Calculated properties

| crystal | space group | measured | theory | remark | result |
|---|---|---|---|---|---|
| BaPO3F | P2_1/c | - | an estimate of Ce³⁺'s light (r²SCAN+U ΔSCF and a learned potential's force constants) | - | estimated ΔE_Stokes(Ce³⁺) 0.32 eV; est. emission FWHM per band (Ce³⁺ doublet, 300 K) 223 meV |
| kesterite Cu2CdSnSe4 | - | Cu2CdSnSe4 (I-42m): volume = 24.26 Å³/atom (diffraction) | r²SCAN+rVV10 | - | mean atomic volume 24.2 Å^3/atom |
| CdZn3S4 | I-42m | Cd0.25Zn0.75S (alloy, P63mc): band gap = 3.2 eV (film, optical absorption) | hybrid DFT (HSE06) | - | calculated Eg^dir 2.99 eV; calculated band-gap energy (incl. SOC) 2.97 eV |
| Hf3Sn(001) | Cmcm | - | r²SCAN+rVV10 | - | work function 4.30 eV |
| Ca2Ge7O16 | P-4b2 | - | DFT (r2SCAN) | - | Eb (hydrogenic donor) 78.8 meV; aB* of a hydrogen-like donor 9.7 angstrom; static permittivity εs in the screened Coulomb potential of a point charge 9.5 |
| AsTeSe | C2/m | - | r²SCAN+rVV10 | - | magnetization M 0.00 μB per atom |
| EuMg2As2(0001) | P-3m1 | - | DFT (r2SCAN) | - | surface formation energy 0.72 J/m² |
| LiNdS2 | I41/amd | - | r²SCAN+rVV10 | - | formation enthalpy -2.04 eV atom⁻¹ |
| A15 Nb3Si | Pm-3n | - | DFT (LDA) | - | shear elastic modulus 91 GPa; E-modulus 237 GPa |
| In3AlAs4 | I-42m | - | DFT (r2SCAN) | - | magnetization M 0.00 μB per atom |
| KTbSe4 | P4/nbm | - | r²SCAN+rVV10 | - | mean atomic volume 26.5 Å^3/atom |
| DyRhSb | Pnma | - | DFT (r2SCAN) | another defect is cheaper | E_form of the lowest-energy stoichiometric antisite pair 3.13 eV |
| Tl2SiSe3 | P-1 | Tl2SiSe3 (phase not stated): band gap = 2.1 eV | hybrid DFT (HSE06) | - | calculated band gap 2.21 eV |
| Ca2HgZnS4 | I-42m | - | r²SCAN, without spin-orbit coupling, over all directions | - | electron band mass 0.27 mₑ |
| Mg2CdTe3(010) | Cc | - | band alignment in G0W0 (on r²SCAN's bands) | - | ionization energy (G0W0) 6.96 eV; G0W0 electron affinity 3.69 eV; CBM energy above the H⁺/H₂ redox level at pH 7 (G₀W₀) 0.33 eV; G0W0 driving force for oxygen evolution at pH 7 1.70 eV; limiting driving force for water splitting at pH 7 on the most stable surface (G0W0) 0.33 eV |
| Zn7Ni8TiO16 | R-3m | - | r²SCAN+U | - | formation enthalpy -1.45 eV atom⁻¹ |
| Ti2GeSi3 | Pmmn | - | DFT (r2SCAN) | - | ρ 4.77 g/cm³; energy above the convex hull of competing phases 38 meV per atom; cohesive energy 5.04 eV atom⁻¹; total density of states (TDOS) at EF 0.22 per eV per atom |
| Ti4O | P312 | - | DFT (r2SCAN) | - | formation enthalpy -1.22 eV atom⁻¹ |
| gehlenite (Ca2Al2SiO7) | - | - | DFT (r2SCAN) | - | elongation of the equilibrium morphology 1; flatness of the equilibrium crystal habit 1.57; surface area fraction of the dominant form on the equilibrium crystal shape 63 %; Wulff-shape surface energy Σγ_hkl A_hkl/ΣA_hkl 1.219 J/m²; formation energy at a particle size of 5 nm -3.172 eV atom⁻¹ |
| pyrochlore La2Ti2O7 | - | - | r²SCAN+rVV10 | - | formation enthalpy -3.64 eV atom⁻¹ |
| Li4Fe3Cr3Sb2O16 | Cm | - | r²SCAN+U | - | shear elastic modulus 82 GPa; E-modulus 210 GPa |
| Ag8Bi7GaF32 | C2/m | - | r²SCAN0 | - | calculated band gap 4.91 eV |
| BaZr(BO3)2 | R-3 | - | DFT (r2SCAN) | - | magnetization M 0.00 μB per atom |
| MgZn15Ta8N24 | P1 | - | r²SCANh | - | calculated band gap 3.48 eV |
| Ce11Ni4In9 | Cmmm | - | DFT (r2SCAN) | - | maximum atomic magnetic moment μ_max 1.25 μB; saturation magnetic polarisation Js 0.19 T; absolute value of the spin polarization at EF 35 % |
| Sr8InAl11O24Se2 | P-4 | - | hybrid DFT (HSE06) | - | mean atomic volume 17.9 Å^3/atom |
| SrLaInO4 | Pmc21 | - | DFT (r2SCAN) | - | shear elastic modulus 51 GPa; E-modulus 134 GPa |
| Sb2TeSe2 | R-3m | - | r²SCAN+rVV10 | - | K0 34 GPa |
| NbGaGe(110) | Fdd2 | - | RPBE | - | H adsorption energy (RPBE) -0.30 eV; E_ads of CO (RPBE) -1.40 eV; relative adsorption energy Ead(H) − Ead(CO) at the RPBE level 1.11 eV |
| BaBeS2 | I-42d | - | the study of doping limits (r²SCAN, against HSE06's band edges) | - | n-type doping limit below the conduction band minimum 1.23 eV |
| Pb2TeS | R-3m | - | DFT (r2SCAN) | - | E_form of the lowest-energy stoichiometric antisite pair 3.11 eV |
| BiMoO4 | Pnna | - | r²SCAN+rVV10 | the magnetic order is undecided | magnetization M 0.15 μB per atom |